r2SCAN run on rock salt scandium monoselenide finished: atomic volume = 20.4 Å³/atom; vs experiment: volume = 20.09 Å³/atom (diffraction)
BLYP run on W2MoO9 (Cmmm), -0.75% uniaxial strain along [001] finished: calculated minimum direct band gap = 0.959 eV
r2SCAN run on Mn2IrCoGe2 (No. 187) finished: electronic DOS in a window of about ±0.2 eV centered on the Fermi energy = 0.513 states/eV per atom, spin polarisation near the Fermi level = -26.03 %, maximum local spin moment = 3.509 Bohr magnetons
PBE+U run on Gd4IrIn (No. 216) finished: atomic volume = 27.8 Å³/atom
r2SCAN run on Sn8C7Ge (No. 156) (remark: doubtful: it includes the strain energy of another functional's geometry) finished: ΔE_f = 0.72 eV/atom
PBEsol run on B1 hafnium carbide, uniaxial strain ∥ [001]: +0.5% finished: crystal density = 12.82 g/cm³, avg. NN distance r_NN = 2.306 Å, d_min(Hf–first shell) = 2.306 Å, longest Hf–neighbour distance in the first coordination sphere = 2.320 Å, mean transverse normal strain = -0.081 %; vs experiment: unstrained HfC (rock salt, Fm-3m): density = 12.67 g/cm³ (theoretical density)
PBE run on Fe3Al (Fm-3m) finished: elastic stiffness coefficient c12 = 159.8 GPa, elastic stiffness coefficient c44 = 138.8 GPa, maximum local spin moment = 2.362 Bohr magnetons, polycrystalline Poisson's ratio ν (Hill average) = 0.335; vs experiment: C12 = 131 GPa (298 K), C44 = 131.7 GPa (DO3), ordered moment = 1.5 μB (for Fe)
PBE run on MnCoPdNi (Pmmm) finished: longest Mn–neighbour distance in the first coordination sphere = 2.628 Å
GFN1-xTB (tight binding) run on ordered AlP0.5As0.5 (No. 156) finished: atomic volume = 21.5 Å³/atom
RPBE run on fcc iridium finished: electronic DOS in a window of about ±0.2 eV centered on the Fermi energy = 0.967 states/eV per atom, Fermi-surface average of v_F = 7.605 10⁵ m/s
HSE03 run on ScInGaN3 (No. 156), uniaxial strain ∥ [1-100]: +2.25% finished: calculated energy band gap = 1.59 eV
r2SCAN run on V2W5N7 (No. 38), +3% [010]/[001] shear strain finished: electronic DOS in a window of about ±0.4 eV centered on the Fermi energy = 0.492 states/eV per atom
HSE06@PBE run on fluorite cadmium fluoride, under uniaxial strain of -4.5% in the [110] direction, other dimensions fixed finished: calculated minimum direct band gap = 5.640 eV; vs experiment: unstrained CdF2 (Fm-3m): smallest direct gap = 8.4 eV
PBEsol run on CsGaRe2O6 (No. 123) (remark: doubtful: the run may have ended in a false, metastable or unconverged electronic or spin state) finished: net magnetization = 0.01 μB per atom
HSE06@PBE run on Ag2PbO2 (C2/c) finished: calculated minimum direct band gap = 2.703 eV
vdW-DF-C09 run on tungsten diarsenide (No. 139) (remark: doubtful) finished: Fermi-surface average of v_F = 5.136 10⁵ m/s